Computed values

| crystal | space group | case | theory | remark | result | observed |
|---|---|---|---|---|---|---|
| pyrite-type MgTe2 | Pa-3 | +1.5% biaxial strain in the (111) plane | LDA | - | volume 28 Å3/atom | unstrained MgTe2 (Pa-3): volume 28.89 Å³/atom (diffraction) |
| cubic perovskite SrFeO3 | Pm-3m | spins ferromagnetic | PBE | - | net magnetic moment μ 0.7 μB per atom | SrFeO3 (Pm-3m): saturation moment per atom 0.7 μB (in a saturating field, 4 K, pulsed-field magnetization along [111]) |
| GeSi3C3Sn | P3m1 | - | optB88-vdW | - | density of electronic states g(E) within roughly 0.4 eV on either side of the Fermi level 0.140 states/eV per atom | - |
| ordered HgS0.5Te0.5 | R3m | - | PBEsol | - | C33 80.61 GPa; C44 11.21 GPa; Poisson's ratio (Voigt–Reuss–Hill average) 0.374; longitudinal sound velocity vl (polycrystalline) 2.906 km/s; transverse elastic wave velocity in the polycrystal 1.305 km/s; θD^el 141.1 K | - |
| ordered CaZr0.5Ti0.5O3 | P4mm | - | SevenNet-l3i5 (machine-learned potential) | doubtful: it relaxed to a cell whose proportions differ from the given one's by over 8% | formation enthalpy -3.1 eV per atom | - |
| ordered Cd0.5Zn0.5WO4 | P2 | -0.8% biaxial strain in the (100) plane | PET-MAD-S 1.6 (machine-learned potential) | - | strain energy 0.944 meV/atom; mean biaxial stress (tension positive) -1.627 GPa | - |
| V4MoAs3 | I4/mcm | - | PBE | - | net magnetic moment μ 0.0 μB per atom | - |
| BaCu2SnSe4 | Ama2 | -1.6% biaxial strain in the (100) plane | PET-OMAD-S (machine-learned potential) | - | strain energy 2.471 meV/atom; mean biaxial stress (tension positive) -0.982 GPa | - |